Computed values

CuY₄Te₃ [Pm-3m]; r2SCAN+rVV10; enthalpy of formation: -1.1 eV atom⁻¹
PtThSi [I4₁md]; DFT (r2SCAN); volumetric mass density: 11.80 g cm⁻³; energy above the convex hull of competing phases: -59 meV atom⁻¹; cohesive energy (E_coh): 6.69 eV atom⁻¹; electronic density of states at the Fermi level N(EF): 0.71 per eV per atom
Tl3LaO3 [C2/m]; r2SCAN+rVV10; cell volume per atom: 22 Å³ per atom
Al₇RbO₂N₆ [Cmc2₁]; r2SCAN+rVV10; shear modulus G: 88 GPa; elastic modulus: 218 GPa
PaLuO₄ [Pmmn]; DFT (r2SCAN); shear modulus G: 91 GPa; elastic modulus: 238 GPa
Zn2VReO8 [C2]; DFT (r2SCAN); net magnetic moment μ: 0.0 μB per atom
chalcopyrite ZnSnAs2 [I-42d]; DFT (r2SCAN); cell volume per atom: 25 Å³ per atom [measured: volume 25.04 Å³/atom (diffraction)]
RuSn₈Zr₂₃O₆₄ [P-42m]; DFT (r2SCAN); enthalpy of formation: -3.1 eV atom⁻¹